Simulation summary

With DFT-PBE, we obtain for a slab cut parallel to the (110) plane of Fe3Al (about 8 Å thick, with ruthenium in place of the outermost iron) a WF of 4.71 eV.
With DFT-PBEsol, we obtain for a monoclinic HfTiO4(010) slab [Pc, #7] (9.4 Å thick layer) an average nearest-neighbor distance ⟨dNN⟩ of 1.888 Å, a geometric slab thickness excluding atomic radii of 9.004 Å and a min. internuclear distance of 1.809 Å.
Calculations on the (001) surface of BaLa2ZrO6 [P21/c] (6.0 Å film) with HSE06@PBE yield a calculated minimum direct band gap of 4.307 eV.
Calculations on titanium replacing zirconium (Ti_Zr) in cubic Hf3ZrN4 [Pm-3m, #221] (substitution level 1/4) with DFT-PBE yield an a-axis length of 4.532 Å, a ⟨dNN⟩ (dopant site, 6-fold coordination) of 2.220 Å and a relative variation of the volume per atom of -1.194 %.
With LAK, we obtain for a neutral Si vacancy (site 2 of 2) in alpha-Si3N4 [P31c] (28-atom cell) (remark: doubtful: the cell, or its vacuum, may be too small for this result) a total magnetization of the cell of 2 μB and a highest spin moment of any atom of 0.336 μB.
Experimentally, Bi2Pd (C2/m) has a = 12.74, b = 4.25, c = 5.665 Å (X-ray diffraction, on the paper's own axes) and a density of 11.5 g/cm³ (froodite, synthetic, measured). With DFT-PBE, we obtain for α-Bi2Pd an a-axis length of 12.89 Å, a lattice parameter b of 4.332 Å, a c-axis lattice parameter of 5.755 Å, a mass density of 11.13 g/cm^3, an average nearest-neighbor distance ⟨dNN⟩ of 2.882 Å and a lattice parameter β (conventional cell) of 103.3 °.
Calculations on tetragonal ZnCdO2 [P-4m2, #115] with DFT-PBEsol yield a VRH shear modulus G of 24.89 GPa, a VRH Young's modulus of 69.97 GPa, an excess enthalpy over a mechanical mixture of F-43m CdO and F-43m ZnO of 20.78 meV atom⁻¹, an isotropic Poisson ratio (VRH) of 0.405, a vL (polycrystal) of 4.996 km/s and a polycrystalline transverse sound velocity of 1.993 km/s.
With vdW-DF2, we obtain for Sb substituting for Pb in BaPbTi2O6 [I4mm] (1 in 4) (remark: doubtful: the moment doesn't fit the electron count, so bands are partly filled on this k-mesh) a calculated widest band gap in the vicinity of the Fermi level of 2.066 eV and a calculated energy gap between occupied and unoccupied states of 0.000 eV.
With DFT-PBE, we obtain for orthorhombic Li2SrPbN2 [Fmmm, #69] a Pb–neighbour distance averaged over the 4 closest atoms of 2.667 Å.
With DFT (LDA), we obtain for the (110) surface of V2CB [P4/mmm] (8.4 Å film) a WF of 4.90 eV.
With PBE+D3(BJ), we obtain for a 2D slab of monoclinic Mo2S3Te [Cm, #8] (2-layer slab) (remark: doubtful) a VBM depth below vacuum of 5.90 eV.
Calculations on rhombohedral BiSbSTe2 [R3m, #160] with DFT (LDA) (remark: doubtful: it includes the strain energy of another functional's geometry) yield a ΔHf of -0.21 eV/atom.
With DFT-PBE, we obtain for neutral antisite aluminum on the zirconium sublattice (Al_Zr) in D022 ZrAl3 [I4/mmm, #139] (36-atom supercell) an average outward relaxation of the first-neighbor shell around the defect of 0.002 Å and a largest host-atom relaxation distance of 0.036 Å.
Calculations on the (111) surface of L12 FeNi3 [Pm-3m] (4.0 Å film) with DFT-PBEsol yield a highest spin moment of any atom of 2.839 μB.
Calculations on a monoclinic Ga3AlS6(010) slab [Cm, #8] (5.5 Å thick layer) with DFT-PBE yield an average nearest-neighbor distance ⟨dNN⟩ of 2.268 Å, a geometric slab thickness excluding atomic radii of 6.425 Å and a min. internuclear distance of 2.196 Å.
With r²SCAN+rVV10, we obtain for an orthorhombic Cr3B4(100) slab [Immm, #71] (4.4 Å thick layer) (remark: doubtful: it includes the strain energy of another functional's geometry) a surface formation energy of 4.18 J m-2.